DFT results

r2SCAN+rVV10 gives K₃PdH₃ (space group No. 123) a mean atomic volume of 20.7 Å³/atom. Measurements on K3PdH3 (P42/mnm) find a volume of 21.54 Å³/atom (diffraction).
PBEsol gives RbNa2 (space group Imma) a mean atomic volume of 52.2 Å³/atom.
r2SCAN+rVV10 predicts that Lu4Nb3VO16 (space group P2) has a mean atomic volume of 11.5 Å³/atom.
r2SCAN+rVV10 gives BaMgBiAs (space group I4/mmm) a mean atomic volume of 30.1 Å³/atom.
r2SCAN gives scandium chromate (space group No. 60) a mean atomic volume of 13.5 Å³/atom.
r2SCAN gives CsLiRe2O8 (space group P-3m1) a mean atomic volume of 19.1 Å³/atom.
PBEsol gives CaPd₆Pb (space group No. 225) a mean atomic volume of 16.4 Å³/atom.
r2SCAN gives BaRh₂P₂ (space group No. 139) a mean atomic volume of 19.8 Å³/atom.
PBEsol predicts that Nb₂AsP (space group No. 187) has a mean atomic volume of 16.3 Å³/atom.
r2SCAN+rVV10 gives MoO₃·2H₂O (space group No. 12) a mean atomic volume of 10.4 Å³/atom.
r2SCAN gives MgBeSi2C3 (space group P63/mmc) a mean atomic volume of 9.7 Å³/atom.
HSE06 gives Na3LuTiO5 (space group C2) a mean atomic volume of 12.1 Å³/atom.